DFT results

PET-OMat-S (machine-learned potential) gives AsB3 [Cm] (remark: doubtful: it includes the strain energy of another functional's geometry) a ΔHf of 0.66 eV atom⁻¹.

PBEsol gives PbGe3 [P3m1] (on the lattice of SnGe3) an average DOS within approximately ±0.4 eV of the Fermi level of 0.191 states/eV per atom.

PBE predicts that TiS [P63/mmc] (+1% uniaxial strain along [0001]) has a strain averaged over the two transverse directions of -0.323 %.

LDA gives ordered SnS1.5Se0.5 [P3m1] (remark: doubtful: it includes the strain energy of another functional's geometry) a ΔHf of -0.21 eV atom⁻¹.

PBE gives manganese [Im-3m] (remark: not the ground state) an average DOS within approximately ±0.2 eV of the Fermi level of 2.038 states/eV per atom, an average electron speed at the Fermi level of 2.646 10⁵ m/s, a spin polarisation of the electronic states near the Fermi level of 51.03 %, a G_VRH of 54.23 GPa, a Hill Young's modulus EH of 151.8 GPa and a C11 of 262.2 GPa. As measured, Mn (I-43m) has a Young's modulus of 201.6 GPa (298 K). As measured, Mn (α, complex cubic, I-43m) has a shear modulus of 77.6 GPa.

r2SCAN predicts that AlGaZn3O6 [R3m] has a direction-averaged hole mass mh (harmonic mean) of 1.190 m_e.

LDA predicts that CoMnB2 [Pmn2_1] has a magnetic moment of 0.44 μ_B/atom. Experiment gives Co0.5Mn0.5B (alloy, Pnma) a saturation moment per atom of 0.4245 μB (VSM).

PET-OMat-S (machine-learned potential) predicts that MoTiZrN3 [P3m1] has a bulk modulus of 270 GPa.

PBEsol gives a 2D slab of boron arsenide an average two-dimensional elastic modulus E2D of 118.2 N/m.

SCAN predicts that gallium antimonide-I has a volume of 28.5 Å³ per atom.

PBE predicts that InGa2AlO6 [R3] (+3% biaxial strain in the (0001) plane) has a calculated band gap of 1.93 eV.

Stillinger-Weber (force field) predicts that zinc-blende gallium nitride (+2.4% biaxial strain in the (001) plane) has a strain energy Es of 13.06 meV atom⁻¹ and an average of the two in-plane principal stresses (tension taken as positive) of 7.440 GPa.

PBE predicts that TiSiC2 [P6_3mc] has a calculated smallest valence-to-conduction band gap at the same k-point of 1.233 eV.

LDA predicts that CoNi2Si6 [P-3m1] has an average DOS within approximately ±0.2 eV of the Fermi level of 0.177 states/eV per atom.

rSCAN gives BAlAsSb [R3m] a ΔHf of 0.28 eV atom⁻¹.

r2SCAN predicts that a 2D slab of ordered Hf0.5Ti0.5SeTe has an average DOS within approximately ±0.2 eV of the Fermi level of 0.331 states/eV per atom.

r2SCAN gives TlAg3Se2 [C2/m] (-1.6% biaxial strain in the (001) plane) a lattice parameter along the a axis of 16.23 Å, a lattice constant b of 4.261 Å, a c of 9.025 Å, a volumetric mass density of 7.990 g cm⁻³, a mean nearest-neighbor separation of 2.755 Å and a min. Se–1NN distance of 2.597 Å.

PBEsol gives B6N5As [Cm] (at 4 GPa) a calculated band gap of 0.16 eV.

PBE gives In3AsSb2 [P3m1] a ΔHf of -0.14 eV atom⁻¹.

PBE gives divanadium hydride [C2/m] (+1% biaxial strain in the (001) plane) a calculated band gap of 0.00 eV. Experimentally, unstrained VH0.5 (alloy) has a band gap of 0 eV (a metal, no gap).

PET-MAD-S 1.6+D3(BJ) (machine-learned potential) gives Sc2GaY3N6 [Cm] a G_VRH of 109.9 GPa and a Hill Young's modulus EH of 265.5 GPa.

PBE gives magnesium aluminate [R3m] (-1% biaxial strain in the (0001) plane) a direction-averaged hole mass mh (harmonic mean) of 1.655 m_e, a strain energy Es of 2.787 meV atom⁻¹ and an average of the two in-plane principal stresses (tension taken as positive) of -4.362 GPa.

PBE predicts that YScGaN3 [P3m1] (+2% uniaxial strain along [11-20]) has a calculated band gap of 0.83 eV.

PBE+U gives Ca2MnVO6 [I4/mmm] a volume of 11.4 Å³ per atom.

SevenNet-0 (machine-learned potential) gives Ga2AlPAs2 [Pm] (+2% biaxial strain in the (001) plane) a strain energy Es of 7.058 meV atom⁻¹ and an average of the two in-plane principal stresses (tension taken as positive) of 2.431 GPa.

r2SCAN gives Ge3Si3N8 [P-6] a relative permittivity εr (electronic contribution, averaged over directions) of 4.394, an orientationally averaged refractive index in the long-wavelength limit of 2.096 and an optical anisotropy Δn (ne − no) of 0.021.

PET-OMAD-S (machine-learned potential) gives ordered In0.75Al0.25Sb [Cm] an E_rel (reference: Cm ordering, 42% unlike pairs) of 3.856 meV atom⁻¹.

PBE predicts that Sn2As2O7 [P2_1/c] has a ΔHf of -1.07 eV atom⁻¹.

PET-MAD-S 1.6 (machine-learned potential) predicts that ordered Sc0.8In0.2N [C2/m] (-0.8% biaxial strain in the (001) plane) has a strain energy Es of 1.946 meV atom⁻¹ and an average of the two in-plane principal stresses (tension taken as positive) of -3.443 GPa.

PBEsol predicts that ordered MgGe0.5Si0.5N2 [Pc] (+1.6% uniaxial strain along [100]) has a volume of 11.3 Å³ per atom.

PBEsol predicts that Ge5SiN8 [F-43m] (+3% uniaxial strain along [111]) has a strain energy Es of 13.95 meV atom⁻¹ and a uniaxial tensile stress (negative in compression) of 15.32 GPa.

SevenNet-0 (machine-learned potential) gives lithium carbonate [C2/m] a volume of 9.5 Å³ per atom. As measured, Li2CO3 (C2/c) has a volume of 9.74 Å³/atom (diffraction).